Computed values

At the PBEsol level, Ni₂PdPtSi₄ in Pm shows a volume of 13.3 Å³ per atom.
According to PBE, Ag₂AsKO₄ in I4̄2m (ε_[110] = -1.5%, uniaxial) has a lattice constant a of 5.966 Å, a lattice constant c of 7.267 Å, a density of 5.058 g/cm³, a mean distance to the nearest neighbour of 2.039 Å, a shortest distance from O to its first shell of neighbours of 1.737 Å and a longest distance from O to its first shell of neighbours of 1.739 Å. Experiment gives unstrained Ag2AsKO4 (I-42m) a = 5.903, c = 7.082 Å (293 K, diffraction).
According to PBE, Ni₁₆P₇V₆ in Fm3̄m has a formation energy of -0.47 eV per atom.
At the GFN1-xTB (tight binding) level, 3R-MoSSe in R3m (remark: doubtful: it relaxed to a cell whose proportions differ from the given one's by over 8%) shows a calculated band gap of 1.04 eV. Measurements on MoSSe (P3m1) find a band gap of 1.96 eV (film, 1 layer, 13 K, scanning tunnelling spectroscopy).